Simulation summary

Compound & Symmetry & Case & Functional & Remark & Result & observed \\
\hline
Rb$_{2}$Ag$_{4}$Co$_{2}$O$_{5}$ & P2$_{1}$/c, monoclinic & - & PBE+U & - & E$_{f}$ -0.81 eV/atom & - \\
InAlO$_{3}$ & P6$_{3}$/mmc, hexagonal & at a pressure of 1.5 GPa & HSE06@PBE & - & theoretical E$_{g}$^dir 4.397 eV & - \\
CuAu-ordered copper indium selenide & - & uniaxial strain ε = +1% along [001] & PET-OMat-S (machine-learned potential) & without LO-TO splitting & maximum zone-center phonon frequency (no LO-TO splitting) 198 cm^-1 & unstrained CuInSe2 (I-42d): highest zone-centre phonon 212 cm⁻¹ (unpolarised far-infrared reflectivity) \\
VOBr (vanadium(III) oxide bromide) & - & isolated sheet, both in-plane lattice constants changed by +0.75% & r2SCAN & - & largest atomic spin magnetic moment 1.885 μ_B & - \\
Si$_{2}$C (disilicon carbide) & P3m1, trigonal & - & SCAN & doubtful: it includes the strain energy of another functional's geometry & E$_{f}$ 0.13 eV/atom & - \\
SnPtS4 & C2/m & +3% biaxial strain in the (001) plane, other dimensions held & PBE+D3(BJ) & doubtful & direction-averaged optical dielectric constant 10.31; isotropically averaged refractive index n(λ → ∞) 3.211 & - \\
Cs$_{2}$AuCuO$_{2}$ & C2/m, monoclinic & - & r2SCAN & - & bulk modulus K 20 GPa & - \\
Ga$_{5}$AlN$_{6}$ & R3, rhombohedral & - & PBEsol & - & bulk modulus K 191 GPa & - \\